Calculated properties

## Cd$_{2}$MgSeTe$_{2}$ (P3m1)
r²SCAN results
elastic constant C33: 70.86 GPa
elastic constant C44: 12.81 GPa
Poisson's ratio (Hill average): 0.347
longitudinal speed of sound in a polycrystal: 3.533 km/s
transverse speed of sound in a polycrystal: 1.710 km/s
elastic Debye temperature: 179.5 K

## GeSi$_{4}$Sn (P3m1)
PBE results
elastic constant C33: 153.8 GPa
elastic constant C44: 43.55 GPa
Poisson's ratio (Hill average): 0.216
Vickers hardness (empirical estimate): 7.396 GPa
longitudinal speed of sound in a polycrystal: 6.127 km/s
transverse speed of sound in a polycrystal: 3.687 km/s

## CdAs$_{2}$O$_{6}$ (cadmium metaarsenate) (P$\bar{3}$1m)
PBE results
elastic constant C33: 152.3 GPa
elastic constant C44: 35.99 GPa
Poisson's ratio (Hill average): 0.303
longitudinal speed of sound in a polycrystal: 6.044 km/s
transverse speed of sound in a polycrystal: 3.213 km/s
elastic Debye temperature: 471.6 K

## AlN$_{3}$Sc$_{2}$ (P$\bar{3}$m1)
PBE results
elastic constant C33: 463.9 GPa
elastic constant C44: 133.6 GPa
Poisson's ratio (Hill average): 0.222
longitudinal speed of sound in a polycrystal: 9.826 km/s
transverse speed of sound in a polycrystal: 5.875 km/s
elastic Debye temperature: 884.3 K

## AlN$_{2}$Y (R$\bar{3}$m)
PBEsol results
elastic constant C33: 433.9 GPa
elastic constant C44: 123.4 GPa
Poisson's ratio (Hill average): 0.266
longitudinal speed of sound in a polycrystal: 8.031 km/s
transverse speed of sound in a polycrystal: 4.533 km/s
elastic Debye temperature: 669.0 K

## Sb$_{2}$S$_{3}$ (diantimony trisulfide) (R$\bar{3}$m)
PBE+D3(BJ) results
elastic constant C33: 41.23 GPa
elastic constant C44: 23.88 GPa
Poisson's ratio (Hill average): 0.230

## C$_{2}$NbSi (P6$_{3}$mc)
r²SCAN results
elastic constant C33: 336.4 GPa
elastic constant C44: 73.09 GPa

## NbO$_{10}$TaV$_{2}$ (P4)
PBEsol results
elastic constant C33: 138.4 GPa
elastic constant C44: 39.72 GPa
Poisson's ratio (Hill average): 0.186
longitudinal speed of sound in a polycrystal: 5.201 km/s
transverse speed of sound in a polycrystal: 3.229 km/s
elastic Debye temperature: 448.6 K

## Al$_{5}$GaP$_{6}$ (P31m), same cell size and shape as Al$_{5}$GaAs$_{6}$
PBE results
elastic constant C33: 118.4 GPa
elastic constant C44: 37.16 GPa
Poisson's ratio (Hill average): 0.149
longitudinal speed of sound in a polycrystal: 6.718 km/s
transverse speed of sound in a polycrystal: 4.314 km/s
elastic Debye temperature: 492.3 K

## rutile GeO2 (P42/mnm)
r²SCAN results
elastic constant C33: 577.4 GPa
elastic constant C44: 159.1 GPa
Poisson's ratio (Hill average): 0.252
longitudinal speed of sound in a polycrystal: 8.592 km/s
transverse speed of sound in a polycrystal: 4.951 km/s
elastic Debye temperature: 777.0 K
measured: C33 = 599.4 GPa (rutile structure, 298 K), C44 = 161.5 GPa (single crystal, ultrasonics), Poisson's ratio = 0.26 (tetragonal, isotropic average), longitudinal speed of sound = 8.56 km/s (rutile, 298 K), transverse speed of sound = 4.9 km/s (rutile, 298 K), Debye temperature = 870 K (tetragonal)

## Bi2S3 (R-3m)
LDA results
elastic constant C33: 55.64 GPa
elastic constant C44: 35.36 GPa
Poisson's ratio (Hill average): 0.243

## MgSSeZn (P3m1)
PBEsol results
elastic constant C33: 98.44 GPa
elastic constant C44: 16.82 GPa
Poisson's ratio (Hill average): 0.347
longitudinal speed of sound in a polycrystal: 4.903 km/s
transverse speed of sound in a polycrystal: 2.375 km/s
elastic Debye temperature: 281.3 K

## 3R-copper indium oxide
PBEsol results
elastic constant C33: 336.5 GPa
elastic constant C44: 17.67 GPa

## CP$_{2}$W$_{3}$ (R32)
PBE results
elastic constant C33: 519.5 GPa
elastic constant C44: 177.5 GPa

## BP (boron monophosphide) (R$\bar{3}$m)
PBE results
elastic constant C33: 395.2 GPa
elastic constant C44: 141.0 GPa
Poisson's ratio (Hill average): 0.128
Vickers hardness (empirical estimate): 23.86 GPa
longitudinal speed of sound in a polycrystal: 11.22 km/s
transverse speed of sound in a polycrystal: 7.331 km/s
measured: BP (F-43m): Poisson's ratio = 0.15 (polycrystal, derived from nanoindentation modulus and X-ray bulk modulus), Knoop hardness = 3200 kgf/mm² (100 g load)

## MgS$_{4}$Zn$_{3}$ (P3m1), same cell size and shape as CdZn$_{3}$S$_{4}$
PBEsol results
elastic constant C33: 125.9 GPa
elastic constant C44: 22.33 GPa

## InGaO3 (P63/mmc)
PBE results
elastic constant C33: 252.9 GPa
elastic constant C44: 87.49 GPa
Poisson's ratio (Hill average): 0.310
longitudinal speed of sound in a polycrystal: 6.411 km/s
transverse speed of sound in a polycrystal: 3.361 km/s
elastic Debye temperature: 488.7 K

## Al$_{2}$As$_{3}$In (P3m1)
PBE+D4 results
elastic constant C33: 129.9 GPa
elastic constant C44: 30.34 GPa

## InO$_{6}$SbSr$_{2}$ (P4/mmm), same cell size and shape as Ba$_{2}$InSbO$_{6}$
r²SCAN results
elastic constant C33: 199.0 GPa
elastic constant C44: 35.90 GPa
Poisson's ratio (Hill average): 0.278

## CdZn3S3Te (P3m1)
PBEsol results
elastic constant C33: 122.4 GPa
elastic constant C44: 20.77 GPa
Poisson's ratio (Hill average): 0.325
longitudinal speed of sound in a polycrystal: 4.468 km/s
transverse speed of sound in a polycrystal: 2.276 km/s
elastic Debye temperature: 268.2 K

## C$_{4}$Si$_{3}$Ta (P3m1)
GFN1-xTB (tight binding) results
elastic constant C33: 367.6 GPa
elastic constant C44: 63.39 GPa
Poisson's ratio (Hill average): 0.283
longitudinal speed of sound in a polycrystal: 7.425 km/s
transverse speed of sound in a polycrystal: 4.082 km/s
elastic Debye temperature: 593.3 K

## Al$_{3}$AsSb$_{2}$ (P3m1)
PBE results
elastic constant C33: 108.8 GPa
elastic constant C44: 27.78 GPa
Poisson's ratio (Hill average): 0.256
Vickers hardness (empirical estimate): 4.721 GPa
longitudinal speed of sound in a polycrystal: 4.910 km/s
transverse speed of sound in a polycrystal: 2.813 km/s

## Nb2AlC MAX phase (P63/mmc), on the lattice of Nb2GaC
PBEsol results
elastic constant C33: 319.9 GPa
elastic constant C44: 163.2 GPa

## rutile tin(IV) oxide
AM05 results
elastic constant C33: 388.7 GPa
elastic constant C44: 83.22 GPa
Poisson's ratio (Hill average): 0.301
measured: C33 = 449.6 GPa (single crystal), C44 = 103.1 GPa (cassiterite (rutile structure), 298 K), Poisson's ratio = 0.294 (rutile, 298 K, Hill average from single-crystal constants, ultrasonic pulse)